1. ZnGa₂O₄ spinel: PBEsol, harmonic, on the crystal relaxed again in that (remark: without LO-TO splitting) highest Γ-point phonon frequency 683 cm^-1 [expt.: highest zone-centre phonon 714 cm⁻¹ (Raman)]
2. tetragonal KN₃: r2SCAN0 (remark: of the electrons alone, at long wavelengths) index of refraction (n) 1.55, birefringence δ 0.217 [expt.: size of the birefringence 0.14 (at 589 nm, approximate value)]
3. Ag (Fm-3m): MS2 lattice constant a 4.060 Å [expt.: a = 4.09 Å (fcc, 300 K, derived from recommended density)]
4. Cr₂GaC (P6₃/mmc): RPBE lattice constant a 2.902 Å, c lattice constant 12.653 Å [expt.: a = 2.88, c = 12.61 Å (MAX phase)]
5. perovskite KCoF3 (Pm-3m): DFT-LDA computed Eg 0.00 eV
6. mullite-type BiMn₂O₅, DFT+U geometry obtained with the r2SCAN functional: hybrid DFT (HSE06) (remark: on the structure from r²SCAN+U, of the electrons alone, at long wavelengths) index of refraction (n) 2.55, birefringence δ 0.287
7. cubic KTaO₃: RPBE (remark: without LO-TO splitting) highest Γ-point phonon frequency 481 cm^-1 [expt.: highest zone-centre phonon 838 cm⁻¹ (cubic perovskite, 232 K, infrared reflectance)]
8. NiWO4 (P2/c): DFT-LDA computed Eg 0.68 eV [expt.: band gap 2.97 eV (wolframite)]
9. Tl₂TeI₆ (P2₁/c): r2SCANh average volume per atom 42.4 Å³ per atom [expt.: volume 40.12 Å³/atom (diffraction)]
10. rocksalt LaSb: vdW-DF-cx lattice constant a 6.466 Å [expt.: a = 6.475 Å (diffraction)]
11. YAuGe (P6₃mc): rVV10 heat of formation -0.80 eV atom⁻¹
12. beryllonite (NaBePO₄) (P2₁/c): PBE+D3 εs 6.5
13. bromargyrite (AgBr): DFT (PBEsol) lattice constant a 5.676 Å [expt.: a = 5.77 Å (fcc)]
14. Eu₂ZnGe₂OS₆ (P4̄2₁m): HSEsol Eu spin moment 6.86 μB
15. B1 CeS: SCAN lattice constant a 5.779 Å [expt.: a = 5.778 Å]
16. B2 TiCo: HSEsol average volume per atom 13.3 Å³ per atom
17. FeSi₂ (Cmce): PBE0 computed Eg 2.33 eV [expt.: band gap 0.85 eV (β, direct)]
18. K₂Si₂O₅ (Cc): BLYP (remark: it relaxed far from the starting structure) computed Eg (direct) 4.26 eV
19. Cr2N (P-31m): r2SCANh heat of formation -0.36 eV atom⁻¹ [expt.: formation enthalpy -30.5 kcal/mol (298 K)]
20. CeSn3 (Pm-3m): optB86b-vdW lattice constant a 4.690 Å [expt.: a = 4.71 Å (L1_2)]
21. kagome Fe₃Sn₂: rVV10 total magnetic moment per atom 1.22 μ_B/atom [expt.: net moment 1.26 μB/atom (roughly, at 5 K, by magnetometry, on a single crystal)]
22. KCu3S2 (C2/m), on the r2SCAN structure: DD-r2SCANH with spin-orbit coupling computed Eg (direct) 1.77 eV [expt.: band gap 1.46 eV (powder, UV-vis absorption)]
23. inverse spinel NiFe₂O₄ (Imma): vdW-DF-cx average volume per atom 10.0 Å³ per atom
24. CeRu2Si2 (I4/mmm): DFT (r2SCAN) Ce spin moment 0.83 μB
25. KFeO₂ (Pbca): r2SCAN+D4 average volume per atom 15.3 Å³ per atom [expt.: volume 15.55 Å³/atom (diffraction)]
26. PbO (P4/nmm): HSE06+D3 heat of formation -1.05 eV atom⁻¹ [expt.: formation enthalpy -217.3 kJ/mol (litharge, 298 K)]
27. corundum-type Mg4Ta2O9 (P-3c1): DFT (r2SCAN) heat of formation -3.11 eV atom⁻¹
28. B2 ZrRu (Pm3̄m): DFT (PBEsol) lattice constant a 3.232 Å [expt.: a = 3.25 Å (CsCl type)]
29. β-pyrochlore CsOs₂O₆: PBE+D3 P-wave velocity 5.76 km s⁻¹, speed of sound (shear) 3.36 km s⁻¹, Debye temperature 452 K [expt.: Debye temperature 232 K (β-pyrochlore)]
30. Eu (Im3̄m): RPBE (remark: in its own antiferromagnetic order) total magnetic moment per atom 0.00 μ_B/atom
31. AuSe (C2/m): vdW-DF2 average volume per atom 28.3 Å³ per atom [expt.: volume 23.02 Å³/atom (diffraction)]
32. CsCl-type CsAu (Pm3̄m): rVV10 average volume per atom 38.2 Å³ per atom [expt.: volume 38.60 Å³/atom (293 K, diffraction)]